DFT-r2SCAN run on orthorhombic InAsO4 (indium arsenate) (Cmmm) finished: average volume per atom = 11 A^3/atom
SevenNet-0 (machine-learned potential) run on monoclinic Co2Pt2PdNi (C2/m), P = 6 GPa finished: average volume per atom = 13 A^3/atom
MACE-MPA-0 (machine-learned potential) run on PbRuO3 (Pm-3m), at 5 GPa finished: average volume per atom = 12 A^3/atom
WC run on hcp Ru (P63/mmc), at 8 GPa finished: average volume per atom = 13 A^3/atom; vs measured: Ru (P63/mmc) at ambient pressure: volume 13.57 Å³/atom (diffraction)
DFT-PBE run on Co2Ni2SiGe (P-6m2), at 4 GPa finished: average volume per atom = 11 A^3/atom
DFT-PBEsol run on monoclinic HgCu3S4 (Pm), P = 4.5 GPa finished: average volume per atom = 18 A^3/atom
DFT-PBEsol run on orthorhombic IrPtSi2 (Pmn2_1) finished: average volume per atom = 14 A^3/atom
DFT-r2SCAN run on orthorhombic Tl6SiGeF14 (Cmmm), biaxially strained by +1.2% in the (100) plane finished: average volume per atom = 17 A^3/atom
MACE-MPA-0+D3(BJ) (machine-learned potential) run on trigonal Mg3CdZn2Te6 (P3m1) finished: average volume per atom = 32 A^3/atom
rVV10 run on monoclinic GeZnO2 (P2_1/m) finished: average volume per atom = 13 A^3/atom
PET-OMAD-S (machine-learned potential) run on monoclinic InYAl2N4 (Cm) finished: average volume per atom = 13 A^3/atom
DFT-PBEsol run on B1 magnesium selenide finished: average volume per atom = 20 A^3/atom
PET-OMat-S (machine-learned potential) run on Sn2Hg2Se3Te (Pmmm) finished: average volume per atom = 27 A^3/atom
SevenNet-l3i5 (machine-learned potential) run on rhombohedral TlGaSSe (R3m) finished: average volume per atom = 24 A^3/atom
vdW-DF-C09 run on trigonal IrRhNiAl3 (P3m1) finished: average volume per atom = 13 A^3/atom
DFT-PBEsol run on orthorhombic GeWO5 (Pmm2) finished: average volume per atom = 12 A^3/atom
PET-OMat-S (machine-learned potential) run on orthorhombic CsAu2I3 (Cmcm) finished: average volume per atom = 43 A^3/atom
SevenNet-l3i5 (machine-learned potential) run on tetragonal Sr2LuNbO6 (P4/mmm) finished: average volume per atom = 15 A^3/atom
SevenNet-0 (machine-learned potential) run on cubic NbMo (Pm-3m) finished: average volume per atom = 17 A^3/atom
DFT-PBE run on tetragonal NdFe4Ni4Al4 (I4/mmm) finished: average volume per atom = 14 A^3/atom
MACE-MPA-0 (machine-learned potential) run on monoclinic CuIn2Al3O8 (Cm) finished: average volume per atom = 11 A^3/atom
r2SCAN+D3(BJ)-ATM run on rocksalt magnesium sulfide, P = 5 GPa finished: average volume per atom = 16 A^3/atom; vs measured: MgS (Fm-3m) at ambient pressure: volume 17.61 Å³/atom (diffraction)
DFT-PBE run on orthorhombic Rh3Cu (Pmmm) finished: average volume per atom = 14 A^3/atom
DFT-r2SCAN run on cinnabar-type mercury telluride, biaxially strained by -0.5% in the (0001) plane finished: average volume per atom = 33 A^3/atom; vs measured: unstrained HgTe (F-43m): volume 33.70 Å³/atom (diffraction)
optB88-vdW run on MoSeTe (P-6m2) finished: average volume per atom = 24 A^3/atom
DFT-r2SCAN run on MnFe (P4/mmm), +1.6% uniaxial strain along [001] (remark: doubtful) finished: average volume per atom = 10 A^3/atom
DFT (LDA) run on trigonal Mg2CdZnO4 (P3m1), P = 3 GPa finished: average volume per atom = 12 A^3/atom
DFT-r2SCAN run on cubic Sr2MgReS6 (Fm-3m), input cell with Fm-3m symmetry finished: average volume per atom = 22 A^3/atom
PBE+D3 run on Se (P3121) finished: average volume per atom = 26 A^3/atom; vs measured: volume 27.26 Å³/atom (diffraction)
MACE-MPA-0 (machine-learned potential) run on 8H-ZnS (P63mc) finished: average volume per atom = 20 A^3/atom; vs measured: volume 19.71 Å³/atom (8-layer polytype, diffraction)
PBE+U run on orthorhombic Eu2SnP2 (Ibam) finished: average volume per atom = 29 A^3/atom
MACE-MPA-0 (machine-learned potential) run on hexagonal Cd2In2O5 (P6_3/mmc) finished: average volume per atom = 15 A^3/atom